First-principles data

BaMg2Bi2 (P-3m1), +3% biaxial strain in the (0001) plane, other dimensions held by r²SCAN+rVV10 → theoretical smallest direct gap 0.844 eV
ordered Si₀.₃₇₅Ge₀.₆₂₅ (Pmm2) by DFT-PBEsol → theoretical smallest direct gap 0.546 eV
HfSnS4 (P-3m1), +1% uniaxial strain along [11-20] by RPBE → theoretical smallest direct gap 1.694 eV
Li₂P₃ (C2/m), at 1.5 GPa by DFT-HSE06 → theoretical smallest direct gap 1.468 eV
Al2GaBAs4 (P-42m), +2.4% biaxial strain in the (001) plane, other dimensions held by r²SCAN+rVV10 → theoretical smallest direct gap 0.974 eV
Cs2AgTaS4 (Fddd) by HSE06@PBE → theoretical smallest direct gap 3.792 eV
CdPbO2 (P4mm), at 1.5 GPa by DFT-PBE → theoretical smallest direct gap 1.557 eV
ordered Al₀.₇₅Ga₀.₂₅N (P3m1), at 4.5 GPa by PBE+D3 → theoretical smallest direct gap 3.294 eV [experiment: Al0.75Ga0.25N (alloy, wurtzite, P63mc): band gap = 5.25 eV (film, 300 K, deep-UV photoluminescence)]
Zr₃GeO₈ (Cmmm), on the lattice of Sn3GeO8 by HSE06@PBE → theoretical smallest direct gap 4.210 eV
GeSc₂Se₂Te₂ (I4̄m2), +1.5% biaxial strain in the (001) plane by PBE0 (remark: doubtful: the step to a band edge, which was taken from another method's bands, may not hold here) → theoretical smallest direct gap 1.667 eV
β-indium monoselenide, +1% biaxial strain in the (0001) plane by HSE06@PBE → theoretical smallest direct gap 0.795 eV [experiment: unstrained InSe (P63/mmc): band gap = 1.34 eV (single crystal, 17 K, optical absorption edge)]
potassium diiodoargentate (P3̄m1) by HSE06@PBE → theoretical smallest direct gap 3.435 eV
TiSnO₄ (Pmn2₁) by rSCAN → theoretical smallest direct gap 2.277 eV
NaLaHf₂Se₆ (Amm2) by PBE0@PBE → theoretical smallest direct gap 2.384 eV
CsSnI₂Br perovskite (P4/mmm) by PBEsol+D3(BJ) (remark: doubtful: the gap is so narrow that the bands may be crossed or inverted) → theoretical smallest direct gap 0.088 eV [experiment: CsSnI2Br (alloy, Pm-3m): band gap = 1.37 eV (film, optical absorption onset)]
ScAl₃O₆ (R3̄) by DFT-PBEsol → theoretical smallest direct gap 5.176 eV